DFT-PBEsol gives Co4 Ga2 Sc1 Ta1 in P-6m2, no. 187 a magnetic moment per atom of 0.08 μ_B/atom.

MACE-MPA-0+D3(BJ) (machine-learned potential) gives Hg2 Te7 Zn5 in I-4m2, no. 119 (remark: without LO-TO splitting) a maximum zone-center phonon frequency (no LO-TO splitting) of 184 cm-1.

PBEsol+D3(BJ)-ATM predicts that K4WO5 in I4 (+1% biaxial strain in the (110) plane) has a strain energy E_s of 0.742 meV/atom and an average in-plane stress (σ_xx + σ_yy)/2 (tensile > 0) of 0.720 GPa.

TPSS gives ordered Ge0.5Si0.5C in Pmm2, no. 25 a heat of formation of 0.62 eV per atom.

WC predicts that In2Al3As4Sb in Imm2 (remark: doubtful) has a m_h* (harmonic average over directions) of 0.124 m₀.

DFT-r2SCAN gives Al1 Cr1 N2 Zr4 in P-6m2, no. 187 (remark: doubtful) a volume per atom of 15.7 Å³ per atom.

Experimentally, NiSi2 (Fm-3m) has a volume of 13.17 Å³/atom (diffraction). DFT-PBEsol gives CaF2-type NiSi2 a volume per atom of 13.1 Å³ per atom.

When unstrained Ag3 P1 S4 (Pmn21) is measured, the band gap is 2.43 eV (powder, diffuse reflectance). DFT (LDA) gives Ag3 P1 S4 in Pmn21, no. 31 (-3.6% uniaxial strain parallel to [010]) a theoretical VBM–CBM gap of 0.90 eV.